Q: What does r2SCAN+D3(BJ) give for Rb2ZrClI3Br2 in #8 (uniaxial [001] strain of +1%)?
A: The calculated band gap E_g is 2.27 eV.

Q: What does r²SCAN give for InTaO4 in #12?
A: The volume is 14.2 Å3/atom.
In the lab, InTaO4 (P2/c) shows a volume of 11.98 Å³/atom (diffraction).

Q: What does GGA-PBEsol give for NiAg4Cu2 in #139?
A: The volume is 15.3 Å3/atom.

Q: What does optPBE-vdW give for trigonal LiNbO3 (uniaxial [0001] strain of +2.4%)?
A: The E_strain is 3.398 meV/atom and the tension-positive uniaxial stress is 4.436 GPa.

Task: estimate the GGA-PBEsol result for HfCu2Al in #225 (at the lattice parameters of TiCu2Al).
Answer: lowest Γ-point phonon frequency excluding acoustic modes (imaginary reported as negative) 170.0 cm-1, electron-phonon coupling parameter 0.297 and electronic MFP λ_e (T = 300 K) 9.922 nm

Task: estimate the PBEsol+SOC result for ZrSnS2Se2 in #6 (external pressure of 6 GPa).
Answer: N(E) within ~0.2 eV of E_F 0.177 states/eV per atom

Q: What does r²SCAN give for Au4GeBi2S in I4/mmm?
A: The calculated density is 12.61 g/cm³, the average nearest-neighbor distance is 2.742 Å, the cell length a is 7.486 Å, the cell parameter along the c axis is 6.158 Å and the average of the 4 shortest interatomic distances from the Au site is 2.854 Å.

Q: What does r2SCAN+SOC give for Pd2CdCu3 in P4/mmm?
A: The N(E) within ~0.2 eV of E_F is 0.278 states/eV per atom.

Task: estimate the r²SCAN result for Al2GaB2P5 in #8 (uniaxial [010] strain of +1.5%).
Answer: calculated band gap E_g 0.96 eV

Task: estimate the WC result for CaAg2Ge2 in #139 (uniaxial [110] strain of +2%).
Answer: lowest Γ-point phonon frequency excluding acoustic modes (imaginary reported as negative) 52.45 cm-1

Task: estimate the r²SCAN result for NbAlN2 in #141.
Answer: volume 9.7 Å3/atom

Task: estimate the LAK result for Hf2Al in #194.
Answer: E_f -0.29 eV/atom

Q: What does SevenNet-0 (machine-learned potential) give for Zn2GeO4 in #65?
A: The volume is 10.9 Å3/atom.
Experiment gives Zn2GeO4 (R-3) a volume of 13.41 Å³/atom (diffraction).

Task: estimate the optB88-vdW result for Pb5SnS5Te in #156.
Answer: E_f -0.60 eV/atom

Q: What does r²SCAN give for stannite Cu2ZnSiS4 in I-42m?
A: The calculated band gap E_g is 1.65 eV.
As measured, Cu2ZnSiS4 (α, orthorhombic) has a band gap of 3.25 eV.

Q: What does r²SCAN give for FeB-type ZrSi?
A: The E_f is -0.99 eV/atom.
Experimentally, it has a formation enthalpy of -37 kcal/mol (FeB type, 298 K).

Q: What does revTPSS give for Hg3SSeTe in #44?
A: The volume is 30.6 Å3/atom.

Q: What does PET-MAD-S 1.6 (machine-learned potential) give for AgCuZnGeTe4 in I-4?
A: The E_f is -0.22 eV/atom.

Q: What does GGA-PBEsol give for Mg2CoPtCu4 in #139 (remark: not the ground state)?
A: The lowest Γ-point phonon frequency excluding acoustic modes (imaginary reported as negative) is 79.50 cm-1.

Task: estimate the HSE result for YSn3Sb4 in Pm-3m (remark: doubtful: it includes the strain energy of another functional's geometry).
Answer: ΔH_mix relative to SnSb (Fm-3m) and YSb (Fm-3m) 92.17 meV/atom

Q: What does r2SCAN+D3(BJ)-ATM give for In3GaAs4 in #38?
A: The E_f is -0.37 eV/atom.

Q: What does HSE03 give for ScP2 in #191?
A: The N(E) within ~0.2 eV of E_F is 0.384 states/eV per atom and the average electron speed at the Fermi level is 9.557 10⁵ m/s.

Q: What does PET-MAD-S 1.6 (machine-learned potential) give for CdSc2Zn in #123?
A: The volume is 20.2 Å3/atom.

Task: estimate the GGA-PBEsol result for Zr2PtNiGe2 in R3m (remark: without LO-TO splitting).
Answer: top zone-centre optical mode 246 cm-1

Task: estimate the HSEsol result for SnC6Si in #156.
Answer: calculated band gap E_g 0.00 eV

Task: estimate the LDA result for Pb2SnS2Te in #156.
Answer: volume 26.4 Å3/atom

Task: estimate the LDA result for TaAu5 in #12 (biaxial ε_∥ = +3%, (001) plane).
Answer: calculated band gap E_g 0.00 eV

Q: What does r2SCAN+rVV10 give for Sb4Se4Br3Cl in Cm (remark: doubtful: it includes the strain energy of another functional's geometry)?
A: The E_f is -0.57 eV/atom.

Q: What does LAK give for TiAs in #194 (uniaxial [11-20] strain of +3%)?
A: The volume is 18.0 Å3/atom.

Task: estimate the PBEsol0+SOC result for CsRbCd2P2 in #99.
Answer: volume 27.7 Å3/atom

Task: estimate the GGA-PBEsol result for SiGe3O8 in #81.
Answer: static dielectric constant 5.0

Q: What does r²SCAN give for NiRh2Al3 in #164?
A: The c-axis resistivity scaling figure of merit (ρ_0λ) is 9.532 10⁻¹⁶ Ω m².